(100) monoclinic AlNbO$_4$ surface, 11.6 Å film; DFT (PBEsol); ionization energy: 7.7 eV
(100) Sr$_2$HfZrO$_6$ surface (I4/m), 8.6 Å film; optB88-vdW (remark: doubtful: it includes the strain energy of another functional's geometry); surface energy: 1.5 J/m2
RuIr$_2$ (P$\bar{3}$m1); DFT (PBE); density of states within about 0.2 eV of the Fermi level: 0.925 states/eV per atom; mean Fermi velocity: 6.278 10⁵ m/s
Ti$_3$TaSi$_8$ (Cm); DFT (PBEsol); density of states within about 0.4 eV of the Fermi level: 0.336 states/eV per atom
(110) chalcopyrite AgGaS$_2$ surface (I$\bar{4}$2d), 6.1 Å film; PBE0@PBE; computed smallest direct gap: 3.662 eV; vs observed: bulk AgGaS2 (chalcopyrite, I-42d): band gap 2.6 eV (direct, approximate)
(100) InGaAlAs$_3$ surface (Imm2), 8.2 Å film; DFT (PBE); computed smallest direct gap: 1.138 eV
(110) rock-salt SrO surface, 7.2 Å film; HSE06@PBE; computed smallest direct gap: 3.259 eV; vs observed: SrO (Fm-3m): smallest direct gap 5.79 eV (at X, at an unstated temperature, by optical measurements, on a single crystal)
2H-WSSe; HSE06@PBE; computed widest gap near the Fermi level: 1.282 eV; computed gap between filled and empty levels: 1.282 eV; vs observed: WSSe (P3m1): optical gap 1.84 eV (film, 1 layer, photoluminescence band centre)